Calculated properties

Within GGA-PBEsol, Rb$_{2}$SBr$_{3}$I$_{3}$ [R3m, no. 160] is found to have a computed E$_{g}$^dir of 0.941 eV.

hafnium titanate [I4$_{1}$md, no. 109] was studied in GW (G0W0@PBE), where its computed E$_{g}$^dir equals 4.109 eV.

Mg$_{3}$Cd$_{3}$As$_{4}$ (magnesium cadmium arsenide) [P-42m, no. 111] (in the unit cell of Mg$_{3}$Cd$_{3}$P$_{4}$) was studied in PBE0, where its computed E$_{g}$^dir equals 1.618 eV.

Within PBEsol+SOC, LaN [P63mc] (on the lattice of AcN) is found to have a computed E$_{g}$^dir of 1.566 eV.

Within HSE06, Ru$_{4}$GeSi$_{3}$ [R3, no. 146] (+3% (0001) biaxial strain) (remark: doubtful) is found to have a computed E$_{g}$^dir of 0.687 eV.

NaLaZr2O6 [Imm2] was studied in revPBE, where its computed E$_{g}$^dir equals 3.759 eV.

Within HSE06@PBE, InGa$_{2}$N$_{3}$ (indium gallium nitride) [Cm, no. 8] is found to have a computed E$_{g}$^dir of 1.865 eV.

Hf2GeSiO8 [Pm] was studied in GGA-PBE, where its computed E$_{g}$^dir equals 2.484 eV.

Within GW (G0W0@PBE), rhombohedral perovskite lanthanum aluminate (uniaxial strain ∥ [0001]: +3%) is found to have a computed E$_{g}$^dir of 5.720 eV. Measurements on unstrained LaAlO3 (perovskite, R-3c) find a band gap of 5.6 eV.

SnAsF [F-43m, no. 216] (at 1.5 GPa) was studied in r2SCANh (remark: doubtful: the run may have ended in a false, metastable or unconverged electronic or spin state), where its computed E$_{g}$^dir equals 0.256 eV.

chalcopyrite copper aluminum diselenide was studied in HSE06, where its computed E$_{g}$^dir equals 1.770 eV. In the lab, it shows a band gap of 2.65 eV (chalcopyrite, 110 K, direct).

zirconium diselenide [P2$_{1}$/c, no. 14] was studied in HSE03, where its computed E$_{g}$^dir equals 1.240 eV. In experiments on ZrSe2 (P-3m1), the smallest direct gap is 1.61 eV.

Within GGA-PBEsol, Sn$_{2}$GeSiO$_{8}$ [Cmm2, no. 35] (-2.4% (010) biaxial strain) is found to have a computed E$_{g}$^dir of 1.911 eV.

Na$_{2}$Zn$_{2}$CSe [P4mm, no. 99] (uniaxial strain ∥ [001]: +1.2%) was studied in mBJ, where its computed E$_{g}$^dir equals 1.740 eV.

In$_{2}$GeSiO$_{7}$ [Cm, no. 8] (+0.75% (100) biaxial strain) was studied in PBEsol+D3(BJ), where its computed E$_{g}$^dir equals 2.116 eV.

Within HSE06, InAl2P3 [P3m1] (-2.4% biaxial strain in the (0001) plane) is found to have a computed E$_{g}$^dir of 2.725 eV.

Within HSEsol, TiSi$_{2}$O$_{6}$ [C222, no. 21] (uniaxial strain ∥ [010]: -2.4%) is found to have a computed E$_{g}$^dir of 5.952 eV.

GaAlSb$_{2}$ (gallium aluminum antimonide) [P3m1, no. 156] was studied in HSE06@PBE, where its computed E$_{g}$^dir equals 0.791 eV.

Within PBE+D3(BJ), a two-dimensional crystal of Ge$_{2}$CO$_{2}$ (ε$_{biax}$ = +3% in plane) is found to have a computed E$_{g}$^dir of 1.558 eV.

CaMgCl$_{4}$ (calcium magnesium chloride) [C2/m, no. 12] (uniaxial strain ∥ [010]: -1%) was studied in r2SCAN+D4, where its computed E$_{g}$^dir equals 5.783 eV.

rutile germanium dioxide [P4$_{2}$/mnm, no. 136] (-0.5% (001) biaxial strain) was studied in PBE+D3(BJ)-ATM, where its computed E$_{g}$^dir equals 1.426 eV. Experiment gives unstrained GeO2 (rutile, P42/mnm) a band gap of 4.68 eV (10 K, optical absorption).

HfSi$_{3}$C$_{4}$ [P-4m2, no. 115] was studied in PBE0, where its computed E$_{g}$^dir equals 2.435 eV.

TlBiS2 [R-3m] was studied in HSE06@PBE, where its computed E$_{g}$^dir equals 0.623 eV. Experimentally, TlBiS2 (R-3m) has a band gap of 0.4 eV.

Within HSE06@PBE, rhombohedral BiAlO$_{3}$ [R3c, no. 161] (applied [0001]–[1-100] shear of +3.6%) is found to have a computed E$_{g}$^dir of 3.996 eV.

MgZnO2 [R3m] was studied in r2SCAN+D3(BJ), where its computed E$_{g}$^dir equals 2.210 eV. Experimentally, MgZnO2 (alloy, P63mc) has a band gap of 4.5 eV (film).

Within vdW-DF2, beta-quartz silica (applied [0001]–[11-20] shear of +2.4%) is found to have a computed E$_{g}$^dir of 5.667 eV. Experiment gives unstrained SiO2 (P42/mnm) an optical gap of 8.75 eV (single crystal, 290 K, optical absorption threshold).

Within HSE06@PBE, cubic perovskite cesium strontium fluoride is found to have a computed E$_{g}$^dir of 8.307 eV.

Within PBE+D3(BJ), Mg$_{5}$Zn$_{2}$O$_{7}$ (magnesium zinc oxide) [C2/m, no. 12] (remark: doubtful: the cell isn't fully relaxed) is found to have a computed E$_{g}$^dir of 3.136 eV.

Al3BP4 [R3m] (on the lattice of Al3BAs4) was studied in GGA-PBEsol, where its computed E$_{g}$^dir equals 0.937 eV.

Within r²SCAN, KCdI3 [Pm-3m] (at 6 GPa) is found to have a computed E$_{g}$^dir of 1.006 eV.

InScN$_{2}$ (indium scandium nitride) [P4/mmm, no. 123] (in the unit cell of YScN$_{2}$) was studied in HSE03, where its computed E$_{g}$^dir equals 1.194 eV.

Pb$_{3}$S$_{2}$Se [P-3m1, no. 164] (+1.5% [0001] uniaxial strain, lateral dimensions fixed) was studied in GGA-PBEsol, where its computed E$_{g}$^dir equals 0.238 eV.